PBEsol predicts that YbPt5 (P6/mmm) (uniaxially strained by +1.6% along [0001]) (remark: 4f levels left out) has a theoretical band gap of 0.0 eV.
r²SCAN+D3(BJ) predicts that CN6O (Pnma) (+2.25% biaxial strain in the (001) plane) (remark: doubtful: the pseudopotential, basis or grid may have caused an error) has a V/N of 13 A^3/atom. Experiment gives unstrained CN6O (Pnma) a volume of 13.58 Å³/atom (150 K, diffraction).
r²SCAN gives PtAg2Sn4 (C2/m) a formation enthalpy of -0.1 eV atom⁻¹.
r²SCAN+SOC gives PtAgCu6 (P4/mmm) a formation enthalpy of 0.0 eV atom⁻¹.